DFT results

Formula  Space group  experiment  Method  Remark  Cell volume per atom [Å3/atom]
CsCl-type RbBr  Pm-3m, No. 221  RbBr (Fm-3m): volume 40.65 Å³/atom (diffraction)  LDA  -  31.3
Sc2InY3Al6N12  P31m  -  PBE  -  13.6
YScO$_{3}$  Pnma, No. 62  -  PBEsol  -  12.1
V$_{3}$MoO$_{8}$  Immm, No. 71  -  PET-OMat-S (machine-learned potential)  doubtful: it relaxed to a cell whose proportions differ from the given one's by over 8%  10.7
Hf$_{3}$SnZr$_{4}$S$_{16}$  C2/m, No. 12  -  PBE+D3(BJ)  -  21.9
Sn3GeS4Se4  P3m1  -  PET-OMat-S+D3(BJ) (machine-learned potential)  -  23.4
LiSbSe$_{2}$  Cm, No. 8  -  LDA  -  22.3
GeSiO$_{4}$  Cmmm, No. 65  -  PET-OMat-S (machine-learned potential)  -  8.9
Rh$_{2}$AgCu  P1, No. 1  -  MACE-MPA-0 (machine-learned potential)  -  14.6
Cr$_{2}$SbTe  P-6m2, No. 187  -  PET-OMat-S (machine-learned potential)  -  21.8
SnSSe  P-6m2, No. 187  -  LDA  -  21.8
CoNiSi$_{2}$  Pmc2$_{1}$, No. 26  -  PBEsol  -  11.6
Hf$_{3}$TiCN$_{3}$  P4mm, No. 99  -  PET-OMAD-S (machine-learned potential)  -  11.2
Ga2Al3As2Sb3  Cm  -  PET-OMAD-S (machine-learned potential)  -  26.3
CrB$_{4}$  Immm, No. 71  volume 7.48 Å³/atom (293 K, diffraction)  PBEsol  -  7.3
Ge$_{5}$C  P3m1, No. 156  -  r2SCAN  -  19.2
HfTiCSi  Pmc2$_{1}$, No. 26  -  PET-MAD-S 1.6 (machine-learned potential)  -  13.1
L10 CoPd  -  -  revPBE  -  13.7
CoAl$_{2}$  P-3m1, No. 164  -  CHGNet 0.3.0 (machine-learned potential)  -  13.6
CdMnCl$_{4}$  C2/m, No. 12  -  LDA  -  22.1
ZnTe  F-43m, No. 216  volume 28.22 Å³/atom (diffraction)  PBE  -  29.8
GaAlSb$_{2}$  P3m1, No. 156  -  PBE  -  30.1
WSSe  R3m  -  LDA  -  18.2
galena (PbS)  Fm-3m  volume 25.98 Å³/atom (200 K, diffraction)  PET-OMat-S (machine-learned potential)  -  27.0
Pb$_{4}$SnSe$_{5}$  I4/mmm, No. 139  -  PET-MAD-S 1.6 (machine-learned potential)  -  29.2
Al$_{3}$PSb$_{2}$  Cm, No. 8  -  PBE  -  26.7
Ba$_{4}$Zr$_{2}$HfTiO$_{12}$  I4mm, No. 107  -  MACE-MPA-0 (machine-learned potential)  -  14.7
InAl$_{2}$BP$_{4}$  Pm, No. 6  -  PET-OMat-S (machine-learned potential)  -  19.5
rhombohedral CrBr$_{3}$  -  volume 25.74 Å³/atom (diffraction)  LDA  -  24.0
In  R-3m, No. 166  In (I4/mmm): volume 25.49 Å³/atom (diffraction)  PBE  -  27.6
B2 HfCo  -  volume 15.84 Å³/atom (diffraction)  PBEsol  not the ground state  15.2
Sc$_{2}$AlGa$_{3}$As$_{6}$  P31m, No. 157  -  r2SCAN  -  24.8